First-principles data

Formula, Space group, System, Functional, Remark, Result, measured
Mo3VS8, Pmm2, "+1% biaxial strain parallel to (010), zero out-of-plane strain", r2SCAN meta-GGA, -, density of states within about 0.4 eV of the Fermi level 0.227 states/eV per atom, -
SnGe5N8, R-3m, -, PBE0, -, computed band gap 3.64 eV, -
AlBAs2, P-4m2, -, DFT (PBEsol), -, volume 18.0 Å³ per atom, -
Ag6GaSb, Pmm2, -, PET-OMAD-S (machine-learned potential), -, volume 17.5 Å³ per atom, -
La2GaAlO6, P4/mmm, at 2.5 gigapascals, DFT (PBEsol), doubtful, hole mass (harmonic mean over directions) 0.884 m_e, -
MoSeTe, P63mc, at 2 GPa, rev-vdW-DF2, -, change in volume -4.035 %, -
GeBiSbTe4, -, "isolated sheet, uniaxial strain of +3% parallel to the shortest primitive vector", HSE06@PBE, -, computed smallest direct gap 0.810 eV, -
Cr2Ag5O6, P-31m, -, PBE+U, -, energy of formation -1.10 eV per atom, -
AgCl, P63mc, -, DFT-LDA, -, computed smallest direct gap 0.810 eV, "AgCl (Fm-3m): smallest direct gap = 5.15 eV (single crystal, direct transition at zone centre)"
LaAgOTe, P3m1, -, DFT (PBEsol), -, volume 25.1 Å³ per atom, -
Pb2NbZrO6, P4/mmm, -, DFT (PBEsol), -, energy of formation -2.25 eV per atom, -
Hf3Zr2N5, R-3m, -3% uniaxial strain along [010], PET-OMat-S (machine-learned potential), -, volume 11.7 Å³ per atom, -
In7GaAsSb7, Cm, -, PET-OMat-S (machine-learned potential), without LO-TO splitting, top optical phonon 213 cm⁻¹, -
epsilon-Ti2N, P42/mnm, +0.5% biaxial strain in the (001) plane, DFT (PBE), -, volume 12.5 Å³ per atom, unstrained Ti2N (P42/mnm): volume = 12.37 Å³/atom (diffraction)
Li2Ba2PAs, Pmm2, -, DFT (PBE), -, mean electron mass 0.15 electron masses, -
Mg5SSe4, I-4m2, -, DFT (PBEsol), doubtful, hole mass (harmonic mean over directions) 0.536 m_e, -
La2MgGe3Si3, Amm2, -, DFT (PBEsol), -, energy of formation -0.33 eV per atom, -
ScInN2, R-3m, "-4.5% uniaxial strain along [0001], other dimensions held", revPBE, doubtful: it includes the strain energy of another functional's geometry, energy relative to the unstrained cell 61.00 meV/atom, -
SrHg2As2, P-3m1, -, PET-OMAD-S (machine-learned potential), -, bulk modulus 49 GPa, -
WReS3Se, P3m1, -, PBE+D3(BJ), -, density of states within about 0.4 eV of the Fermi level 0.447 states/eV per atom; spin polarisation near the Fermi level 10.63 %; largest spin moment on one atom 0.448 μB, -
HfZrS4, I-4m2, -, AM05, -, volume 23.0 Å³ per atom, -
LaCu2, P6/mmm, -, DFT (PBEsol), -, "density of states within about 0.2 eV of the Fermi level 0.598 states/eV per atom; mean Fermi velocity 5.511 10⁵ m/s; Drude plasma energy (mean over directions) 5.266 eV; Drude plasma energy (in the basal plane) 5.676 eV; Drude plasma energy (along c) 4.333 eV; resistivity times mean free path, ρλ (mean over directions) 11.01 10⁻¹⁶ Ω m²", -
Pt4SiGe3, Pm, -, MACE-MPA-0 (machine-learned potential), -, energy of formation -0.53 eV per atom, -
RhAl2, P4/mmm, -, PW91, -, computed band gap 0.00 eV, -